First-principles data

Crystal & Symmetry & Case & Functional & Compression modulus [GPa] & measured \\
\hline
CuSbS2 & No. 15 & - & PET-OMAD-S (machine-learned potential) & 42 & CuSbS2 (Pnma): bulk modulus = 49 GPa (single crystal, synchrotron single-crystal XRD in neon) \\
RbAlO2 & No. 227 & - & LDA & 104 & - \\
Ca2AlTaO6 & No. 123 & - & PBE & 176 & - \\
wurtzite CdS & - & - & PBEsol & 61 & bulk modulus = 62.7 GPa (wurtzite) \\
CoCu3 & No. 25 & - & PBEsol & 179 & - \\
wurtzite HgS & - & same cell size and shape as CdS & PBE & 58 & unstrained HgS (cinnabar, P3121): bulk modulus = 19.4 GPa (diamond-anvil powder XRD) \\
FePd & No. 166 & - & EAM (force field) & 172 & - \\
cubic PbZrO3 & No. 221 & - & PBE & 157 & PbZrO3 (Pbam): bulk modulus = 102 GPa \\
KTlSnF6 & No. 156 & - & SevenNet-0 (machine-learned potential) & 24 & - \\
GaAlO3 & No. 221 & same cell size and shape as InAlO3 & PBEsol & 159 & - \\
Ni2Au2CdGe & No. 187 & - & PET-OMat-S (machine-learned potential) & 132 & - \\
Li2VGaO4 & No. 10 & - & SevenNet-0 (machine-learned potential) & 106 & - \\
In2GaAlO6 & P-6m2 & - & PBEsol+D3 & 186 & - \\
CsKNb2O6 & No. 123 & - & PBEsol & 185 & - \\
BaMg4Si3 & No. 123 & - & r2SCAN+rVV10 & 56 & - \\
YScGaN3 & No. 156 & - & r2SCAN & 197 & - \\
KHfPBr2 & No. 187 & - & r2SCAN & 42 & - \\
InGa3Te2Se2 & No. 156 & - & PET-OMat-S+D3(BJ) (machine-learned potential) & 28 & - \\
TiNb2Si6 & No. 21 & - & PET-OMat-S (machine-learned potential) & 161 & - \\
RbMgInP2 & P-4m2 & - & PET-MAD-S 1.6 (machine-learned potential) & 29 & - \\
Mn2PtNi5 & No. 47 & - & PET-OMat-S (machine-learned potential) & 175 & - \\
IrCo2Al & P4/mmm & - & PET-OMat-S (machine-learned potential) & 192 & - \\
In2GeSiO7 & No. 8 & - & PBE & 130 & - \\
TiCoPtAl & No. 99 & - & MACE-MPA-0 (machine-learned potential) & 185 & - \\